compound, symmetry, system, theory, remark, result, measured
MnPd5Si, P4/mmm, -, MS1, -, density of states within about 0.2 eV of the Fermi level 0.419 states/eV per atom; spin polarisation near the Fermi level 9.43 %; largest spin moment on one atom 4.066 μB, -
C23H6F10O2S2, P-1, at 2 GPa, PET-MAD-S 1.6+D3(BJ) (machine-learned potential), -, volume 10.2 Å³ per atom, "C23H6F10O2S2 (P-1) at ambient pressure: volume = 12.06 Å³/atom (293 K, diffraction)"
Ti2Ni4SnGa intermetallic, #123, -, MS1, -, theoretical band gap 0.00 eV, -
Ba2Sr2SnS5, P1, P1 order with 56% unlike pairs, vdW-DF2, doubtful, hole mass (harmonic mean over directions) 0.704 m_e, -